Task: estimate the r2SCAN+rVV10 result for Br8Fr6Sn (R-3).
Answer: volume per atom 44.8 Å³ per atom

In the lab, Cu8Rb3S6 (C2/m) shows a volume of 19.62 Å³/atom (diffraction).
Q: What does r²SCAN give for Cu8Rb3S6 (C2/m)?
A: The volume per atom is 19.2 Å³ per atom.

Task: estimate the r2SCAN+rVV10 result for BH8N (Pma2).
Answer: volume per atom 6.7 Å³ per atom

In experiments on C6H16Cl2CuN8O2S2 (P21/c), the volume is 10.73 Å³/atom (298 K, diffraction).
Task: estimate the r2SCAN+rVV10 result for C6H16Cl2CuN8O2S2 (P21/c).
Answer: volume per atom 10.2 Å³ per atom

Task: estimate the r²SCAN result for NaLi5Br6 (C2/m).
Answer: volume per atom 21.6 Å³ per atom

Task: estimate the r2SCAN+rVV10 result for InS5SbSr2 (Cmc2_1).
Answer: volume per atom 24.6 Å³ per atom

Task: estimate the r2SCAN+U result for CuF4Zn (Cmmm).
Answer: volume per atom 11.3 Å³ per atom

Task: estimate the r2SCAN+rVV10 result for CrCuSrTe3 (P2_1/m).
Answer: volume per atom 26.5 Å³ per atom

Q: What does r2SCAN+rVV10 give for Na2NpSe6Y2 (C2/m)?
A: The volume per atom is 27.4 Å³ per atom.

Task: estimate the r²SCAN result for La4Pt3Si (Pmm2).
Answer: volume per atom 25.7 Å³ per atom

Q: What does r²SCAN give for Sr2Zn4Ga (P21/m)?
A: The volume per atom is 22.4 Å³ per atom.

Task: estimate the r²SCAN result for NiPdPt2 (P4/mmm).
Answer: volume per atom 14.2 Å³ per atom

Q: What does r²SCAN give for H4Th2Tl (I4/mcm)?
A: The volume per atom is 14.2 Å³ per atom.

Task: estimate the r²SCAN result for Ca3CuAl3 (C2/m).
Answer: volume per atom 24.7 Å³ per atom

Task: estimate the r2SCAN+rVV10 result for BaSrTe3Zn (Pnma).
Answer: volume per atom 34.1 Å³ per atom

Q: What does r²SCAN give for NbZn6Zr (P4/mmm)?
A: The volume per atom is 15.6 Å³ per atom.

Task: estimate the r²SCAN result for CrNp8S17 (C2/m).
Answer: volume per atom 22.1 Å³ per atom

Task: estimate the r²SCAN result for TiNb6Ga (Amm2).
Answer: volume per atom 17.6 Å³ per atom

Task: estimate the r²SCAN result for Ag2BaIn (R-3m).
Answer: volume per atom 28.9 Å³ per atom

Task: estimate the r²SCAN result for Am2Ta2O7 (Fd-3m).
Answer: volume per atom 13.6 Å³ per atom

Task: estimate the r²SCAN result for AlTm (Pbcm).
Answer: volume per atom 22.4 Å³ per atom

Q: What does r2SCAN+U give for NiO8V3Zn2 (C2)?
A: The volume per atom is 10.5 Å³ per atom.

Task: estimate the r²SCAN result for TiTaGaC (P-6m2).
Answer: volume per atom 13.8 Å³ per atom

Task: estimate the r²SCAN result for CCrFe2Ga (P4/mmm).
Answer: volume per atom 11.3 Å³ per atom